{"formula": "Al3PAsSb", "sg": "P3m1", "xc": "PET-OMat-S (machine-learned potential)", "B0 [GPa]": 63}
{"formula": "fluorite-type SrCl2", "sg": "Fm-3m", "observed": "bulk modulus 37.04 GPa (fluorite, single crystal, 300 K, isothermal, resonance)", "xc": "r2SCAN", "B0 [GPa]": 38}
{"formula": "KYF4", "sg": "R-3m", "xc": "PET-MAD-S 1.6 (machine-learned potential)", "B0 [GPa]": 57}
{"formula": "wurtzite BP", "sg": "P6_3mc", "observed": "BP (zinc blende, F-43m): bulk modulus 173 GPa (elastic measurements)", "xc": "GFN1-xTB (tight binding)", "B0 [GPa]": 163}
{"formula": "W2MoGe3Si3", "sg": "I4mm", "xc": "PET-MAD-S 1.6 (machine-learned potential)", "B0 [GPa]": 183}
{"formula": "wurtzite HgTe", "case": "started as wurtzite", "observed": "HgTe (cubic ZnS type, F-43m): bulk modulus 44 GPa (mean cation polyhedral modulus, equals crystal's by symmetry)", "xc": "Stillinger-Weber (force field)", "B0 [GPa]": 42}
{"formula": "InGa2P2Sb", "sg": "P3m1", "xc": "PET-MAD-S 1.6 (machine-learned potential)", "B0 [GPa]": 59}
{"formula": "Sr2TiNbO6", "sg": "P4/mmm", "xc": "MACE-MPA-0 (machine-learned potential)", "B0 [GPa]": 173}
{"formula": "BaSrW2O6", "sg": "P4/mmm", "xc": "PET-OMat-S (machine-learned potential)", "B0 [GPa]": 151}
{"formula": "LiFeNO4", "sg": "Pnma", "xc": "MACE-MPA-0 (machine-learned potential)", "remark": "not the ground state", "B0 [GPa]": 98}
{"formula": "wurtzite CdTe", "sg": "P63mc", "observed": "CdTe (F-43m): bulk modulus 42.1 GPa", "xc": "revPBE+D3(BJ)", "B0 [GPa]": 45}
{"formula": "CsBiMo2O8", "sg": "P-3m1", "xc": "PBEsol", "B0 [GPa]": 23}
{"formula": "NaAsSeTe", "sg": "R3m", "xc": "PBEsol", "B0 [GPa]": 39}
{"formula": "W", "observed": "bulk modulus 311 GPa (293 K)", "xc": "CHGNet 0.3.0 (machine-learned potential)", "B0 [GPa]": 264}
{"formula": "MgCdAl4O8", "sg": "F-43m", "xc": "SevenNet-0 (machine-learned potential)", "B0 [GPa]": 176}
{"formula": "HgY", "sg": "Pm-3m", "xc": "MACE-MPA-0 (machine-learned potential)", "B0 [GPa]": 63}
{"formula": "Pb2TiNbO6", "sg": "P4/mmm", "xc": "SevenNet-l3i5 (machine-learned potential)", "B0 [GPa]": 161}
{"formula": "CoCu", "sg": "P6_3/mmc", "xc": "EAM (force field)", "B0 [GPa]": 150}
{"formula": "NaLaRu2O6", "sg": "Imm2", "xc": "MACE-MPA-0 (machine-learned potential)", "B0 [GPa]": 166}
{"formula": "LiBe2SiGe", "sg": "P4/nmm", "xc": "PET-OMAD-S (machine-learned potential)", "B0 [GPa]": 74}
{"formula": "half-Heusler NbFeBi", "sg": "F-43m", "xc": "PBEsol", "B0 [GPa]": 164}
{"formula": "Sr2MnTeO6", "sg": "C2/m", "xc": "PET-OMat-S (machine-learned potential)", "B0 [GPa]": 119}
{"formula": "GaAlSb2", "sg": "R3m", "xc": "PET-OMat-S (machine-learned potential)", "B0 [GPa]": 48}
{"formula": "Ti3CN2", "sg": "Cmcm", "xc": "GFN1-xTB (tight binding)", "B0 [GPa]": 247}
{"formula": "ordered InTe0.5Se0.5", "sg": "P6_3mc", "xc": "LDA", "B0 [GPa]": 27}
{"formula": "ordered Sn0.375Si0.625", "sg": "P3m1", "xc": "PET-OMAD-S (machine-learned potential)", "B0 [GPa]": 63}
{"formula": "TiSiO4", "sg": "Pmma", "xc": "PBE", "B0 [GPa]": 112}
{"formula": "Fe5Co3B4", "sg": "Cm", "xc": "MACE-MPA-0 (machine-learned potential)", "B0 [GPa]": 239}
{"formula": "3R-WS2", "observed": "WS2 (P63/mmc): bulk modulus 61 GPa", "xc": "rVV10", "B0 [GPa]": 60}
{"formula": "Pd2Ni2GeSi3", "sg": "Pm", "xc": "MACE-MPA-0 (machine-learned potential)", "B0 [GPa]": 149}
{"formula": "RuIrGeSi", "sg": "Pmn2_1", "xc": "SevenNet-0 (machine-learned potential)", "B0 [GPa]": 167}
{"formula": "CdSiCS", "sg": "P3m1", "xc": "PBEsol", "B0 [GPa]": 122}